DFT results

rVV10 predicts that W4RuRhAg2 (P4/mmm, no. 123) (1 + 1 superlattice) has a calculated E_g of 0.00 eV.
PET-MAD-S 1.6 (machine-learned potential) gives Hf2V4AsP (Amm2) (1 + 1 superlattice) a cell volume per atom of 15.3 Å³ per atom.
HISS predicts that 3R-silver aluminum oxide has a calculated E_g of 3.67 eV. As measured, it has a band gap of 3.2 eV (3-layer polytype, powder, diffuse reflectance).
DFT-PBEsol gives MgPtGa (P6_3/mmc, no. 194) a cell volume per atom of 16.0 Å³ per atom.